MoW3Si2 (Fmm2)
functional: BEEF-vdW
volume per atom: 15 Å³/atom

Ru2V2Ti2ZrHf (P-4m2), at the lattice parameters of HfZrTi2Mn2Ru2
functional: r²SCAN
remark: doubtful
isotropic shear modulus μ (Hill approximation): 83.45 GPa
polycrystalline Young's modulus (Hill): 219.5 GPa
elastic tensor component C11: 305.4 GPa
elastic tensor component C12: 154.4 GPa
elastic tensor component C13: 133.5 GPa
elastic tensor component C33: 328.0 GPa

LiGeBiS3 (P3m1)
functional: GAM
elastic tensor component C44: -27.49 GPa

Sb2Sc2Se3Te3 (R3m), (0001) plane strained biaxially by -1%
functional: r2SCAN+D3(BJ)
volume per atom: 27 Å³/atom

C24H20Si (P-421c)
functional: r2SCAN+D3(BJ)
volume per atom: 9 Å³/atom
measured: volume = 10.29 Å³/atom (293 K, diffraction)

HfMoN2 (P-6m2), -0.75% biaxial strain in the (10-10) plane
functional: PET-MAD-S 1.6 (machine-learned potential)
E_strain: 1.524 meV per atom
mean in-plane normal stress in the tension-positive convention: -3.135 GPa

In2MgO4 (Cmce)
functional: HSEsol
theoretical minimum direct band gap: 2.153 eV

C18H4F4N4S4 (P-1), at p = 4.5 GPa
functional: HISS
theoretical band gap Eg: 1.8 eV

rocksaline MoMgN2, +3% shear deformation between [11-20] and [0001]
functional: GLLB-SC
theoretical band gap Eg: 1.1 eV

ZrMo2S3Te3 (P3m1)
functional: r2SCAN+rVV10
volume per atom: 23 Å³/atom

CsNa2Bi (Fm-3m)
functional: PBEsol+D3
remark: doubtful: the gap is so narrow that the bands may be inverted
mh* (harmonic average over directions): 0.071 m_0

RuTa15 (Pm-3m), at p = 2.5 GPa
functional: r²SCAN
volume per atom: 18 Å³/atom

AgNi4Ca2Sb3 (P-4m2)
functional: HSE
formation energy from the elements: -0.5 eV per atom

RuIr3O8 (R-3)
functional: GGA-PBEsol
formation energy from the elements: -0.9 eV per atom

ZnMo2C (R-3m)
functional: HSE
formation energy from the elements: 0.0 eV per atom

orthorhombic-I HfO2 (Pbca), +3% shear deformation between [001] and [010]
functional: r²SCAN
mh* (harmonic average over directions): 2.142 m_0
E_strain: 4.382 meV per atom
shearing stress (τ): 4.285 GPa